Computed values

formula	space group	functional	mean atomic volume [Å³ per atom]	measured
GdNaS4Si	P21	DFT (r2SCAN)	22.9	-
AuBaZn	C2/m	DFT (r2SCAN)	27.4	-
BaPdZn2	R-3m	DFT (r2SCAN)	24.1	-
Ti3VMo4	Immm	DFT (r2SCAN)	15.4	-
Ga3Ru3Sc2	Pmmm	DFT (r2SCAN)	15.3	-
F6GaRb3	P21/c	DFT (r2SCAN)	18.1	-
K4La3NpTe8	R-3m	r2SCAN+rVV10	38.0	-
F6InKTl2	P21/c	DFT (r2SCAN)	18.7	-
Cs2PuBr2Cl4	I4/mmm	r2SCAN+U	35.6	-
CrIrRhW	Pmmm	DFT (r2SCAN)	14.0	-
AgCl4Rb2Tl	Cmcm	r2SCAN+rVV10	31.6	-
CaCuNi2	R-3m	DFT (r2SCAN)	14.5	-
F5MnYb	C2/c	r2SCAN+U	15.0	-
Ge2Pd8Sn	C2/m	DFT (r2SCAN)	15.6	-
K2PbInBr5	Cmc21	r2SCAN+rVV10	37.8	-
PdSc6Se2	Pnma	DFT (r2SCAN)	20.9	-
Rb2S6TiU2	C2/m	r2SCAN+rVV10	27.8	-
Ag5O6Pb2	P-31m	DFT (r2SCAN)	15.2	volume = 15.13 Å³/atom (diffraction)
Co2P2O7 (cobalt pyrophosphate)	P-1	r2SCAN+U	10.8	Co2P2O7 (P21/c): volume = 10.99 Å³/atom (173 K, diffraction)
Rb3Ag2F6	I4/mmm	DFT (r2SCAN)	19.1	-
Cl4F2IrK2	I4/mmm	DFT (r2SCAN)	23.4	-
CsKZn2Sb2	P-3m1	r2SCAN+rVV10	33.0	-
C14H8N2O6U	P-1	r2SCAN+rVV10	10.8	volume = 11.43 Å³/atom (293 K, diffraction)
Cs2MgNp2S6	C2/m	r2SCAN+rVV10	30.2	-
MgMnO5P	Cc	r2SCAN+U	10.9	-
CaLaSr2Te4	P2/m	r2SCAN+rVV10	34.7	-
La6Bi2Sb3Se	C2/m	r2SCAN+rVV10	34.2	-
PaPu4S5	P-1	DFT (r2SCAN)	21.9	-
Zr4NiGe	P4/mcc	DFT (r2SCAN)	19.3	-
AlLa2Pt6Si	Pmmn	DFT (r2SCAN)	19.9	-
As4Bi4CoFe3O24	P-1	r2SCAN+U	12.9	-
La2Ir3PtP4	P-4m2	DFT (r2SCAN)	17.3	-